First-principles data

YNbO₄ (100) [#4], 10.2 Å film by GGA-PBE -> EA 3.78 eV
rutile TiO₂ (001) [#136], 8.8 Å film by GGA-PBE -> EA 3.83 eV; vs experimental value: TiO2 (rutile, P42/mnm): electron affinity = 4 eV
ZnGeN₂ (11-20) [#160], 9.7 Å film by LDA -> EA 5.33 eV
Ca2SrPBi, (110) film, about 9 Å thick (on the ordered crystal's own axes), with Sb for the outermost Bi by revPBE+D3(BJ) -> EA 3.11 eV
Li₂AgSb (100) [#63], 8.1 Å film by SCAN -> EA 2.95 eV
Bi₂Sb₂SeSTe₄, ultrathin sheet by r2SCAN+D3(BJ) (remark: doubtful) -> EA 4.90 eV
In₄AlP₂As₃ (100) [#119], 4.2 Å film by r2SCAN+D3(BJ) -> EA 3.55 eV
VSnO₄ (100) [#65], 6.5 Å film by PW91 -> EA 6.14 eV
thortveitite-type In₂Ge₂O₇ (110) [#12], 16.0 Å film by TPSS -> EA 5.78 eV
wurtzite ZnO (10-10), 5.6 Å film by LDA+U -> EA 4.86 eV; vs experimental value: electron affinity = 4.6 eV ((10-10) face)
ilmenite NiTiO₃ (0001) [#148], 18.4 Å film by PBEsol+U -> EA 6.67 eV
2H-SiC [P63mc], (10-10) surface, 8.0 Å film, hydrogen-capped by HSE06@PBE -> EA 1.60 eV